NbSiC2 (P3m1, #156) / DFT (PBE) / lattice constant a: 3.219 Å / unit-cell parameter c: 11.02 Å / mass per unit volume: 4.870 g cm⁻³ / mean NN distance: 1.975 Å / d_min(Nb–first shell): 2.030 Å / maximum first-shell Nb–neighbour separation r_max: 2.190 Å
Ta8CN7 (Pm, #6) / r2SCAN meta-GGA / lattice constant a: 5.618 Å / b lattice parameter: 6.465 Å / unit-cell parameter c: 5.736 Å / mass per unit volume: 12.42 g cm⁻³ / mean NN distance: 2.051 Å / β angle of the conventional unit cell: 90.46 deg
InGaO3 (Cm, #8), (100)-plane biaxial strain: -1.5% / DFT (PBE) / lattice constant a: 12.82 Å / b lattice parameter: 3.177 Å / unit-cell parameter c: 6.349 Å / mass per unit volume: 6.186 g cm⁻³ / mean NN distance: 1.971 Å / d_min(Ga–first shell): 1.897 Å
Sc2InAlN4 (Cmmm), +1% uniaxial strain along [100] / DFT (PBE) / lattice constant a: 6.392 Å / b lattice parameter: 8.962 Å / unit-cell parameter c: 3.141 Å / mass per unit volume: 5.310 g cm⁻³ / mean NN distance: 2.187 Å / d_min(In–first shell): 2.313 Å
Ti2SSe3, 2D form, uniaxial strain of -1.5% in the sheet plane, transverse to the shortest primitive vector / DFT-LDA / lattice constant a: 3.402 Å / b lattice parameter: 5.812 Å / mean NN distance: 2.435 Å / thickness d from the bottommost to the topmost atom: 3.152 Å / d_min(Se–first shell): 2.496 Å / maximum first-shell Se–neighbour separation r_max: 2.535 Å
Sc2HfGeO7 (Cm, #8), under 5 GPa / DFT (PBE) / lattice constant a: 25.80 Å / b lattice parameter: 3.319 Å / unit-cell parameter c: 6.015 Å / mass per unit volume: 5.976 g cm⁻³ / mean NN distance: 1.931 Å / first-shell ⟨d⟩ at the Sc site: 2.291 Å
HfZrTi2O8 (Pm, #6), [010] axis strained uniaxially by -1.5% / DFT (PBEsol) / lattice constant a: 5.624 Å / b lattice parameter: 3.302 Å / unit-cell parameter c: 7.226 Å / mass per unit volume: 6.485 g cm⁻³ / mean NN distance: 1.976 Å / d_min(O–first shell): 1.912 Å
GaS (R-3m, #166), (0001)-plane biaxial strain: +2.4% / PBE+D3(BJ) / lattice constant a: 3.703 Å / unit-cell parameter c: 22.75 Å / mass per unit volume: 3.753 g cm⁻³ / mean NN distance: 2.382 Å / d_min(Ga–first shell): 2.382 Å / maximum first-shell Ga–neighbour separation r_max: 2.450 Å; vs experiment: unstrained GaS (3-layer polytype, R-3m): a = 3.605, c = 23.45 Å (powder X-ray diffraction); unstrained GaS (P63/mmc): density = 3.86 g/cm³ (298 K)
InGaAl2O6 (R3), +2.4% uniaxial strain along [0001] / DFT (PBEsol) / lattice constant a: 4.999 Å / unit-cell parameter c: 13.66 Å / mass per unit volume: 5.637 g cm⁻³ / mean NN distance: 1.916 Å / d_min(In–first shell): 2.079 Å / maximum first-shell In–neighbour separation r_max: 2.285 Å
CaSrNF (R3m) / DFT (PBEsol) / lattice constant a: 3.619 Å / unit-cell parameter c: 17.79 Å / mass per unit volume: 3.969 g cm⁻³ / mean NN distance: 2.496 Å / d_min(F–first shell): 2.636 Å / maximum first-shell F–neighbour separation r_max: 2.696 Å
RbYS2 (R-3m, #166), (11-20)-plane biaxial strain: +2% / DFT (PBE) / lattice constant a: 4.131 Å / unit-cell parameter c: 23.49 Å / mass per unit volume: 3.475 g cm⁻³ / mean NN distance: 2.931 Å / d_min(S–first shell): 2.781 Å / maximum first-shell S–neighbour separation r_max: 2.817 Å; vs experiment: unstrained RbYS2 (R-3m): a = 4.044, c = 22.827 Å (302 K, diffraction)
Ni8Zn5B4 (Cmmm, #65) / DFT (PBE) / lattice constant a: 8.261 Å / b lattice parameter: 15.58 Å / unit-cell parameter c: 2.742 Å
CoPd2Ni (Cm, #8) / DFT (PBE) / lattice constant a: 8.886 Å / b lattice parameter: 2.691 Å / unit-cell parameter c: 4.547 Å / mass per unit volume: 10.33 g cm⁻³ / mean NN distance: 2.558 Å / β angle of the conventional unit cell: 102.4 deg
HfWO4 (Cmmm, #65), (001)-plane biaxial strain: -1.5% / r2SCAN meta-GGA / lattice constant a: 6.665 Å / b lattice parameter: 6.823 Å / unit-cell parameter c: 3.114 Å / mass per unit volume: 9.997 g cm⁻³ / mean NN distance: 2.017 Å / d_min(W–first shell): 1.980 Å
Hf2ZrNbS8 (P-3m1, #164), (0001)-plane biaxial strain: -3% / PBE+D3(BJ) / lattice constant a: 3.434 Å / unit-cell parameter c: 23.13 Å / mass per unit volume: 5.605 g cm⁻³ / mean NN distance: 2.503 Å / d_min(Zr–first shell): 2.519 Å / maximum first-shell Zr–neighbour separation r_max: 2.519 Å
GeBiSbSe4, 2D form / DFT (PBE) / lattice constant a: 4.090 Å / b lattice parameter: 7.184 Å / mean NN distance: 2.728 Å / thickness d from the bottommost to the topmost atom: 10.34 Å